Calculated properties

In3S4 in Cmmm
functional: PET-MAD-S 1.6 (machine-learned potential)
remark: without LO-TO splitting
highest optical phonon frequency at Γ: 283 cm⁻¹

β-SnWO4
functional: r2SCAN meta-GGA
cell length a: 7.346 Å
density: 6.141 g/cm3
mean NN distance: 1.851 Å
expt.: a = 7.299 Å

MgCdZnSe3 in P63mc, at 3 GPa
functional: r2SCAN meta-GGA
harmonic average of the effective mass of holes over crystal directions: 0.514 mₑ
median ħω of optical transitions: 6.170 eV

GaIn6Sr2 in P-3m1
functional: MACE-MPA-0 (machine-learned potential)
lowest zone-centre optic mode frequency (negative when imaginary): 24.13 cm⁻¹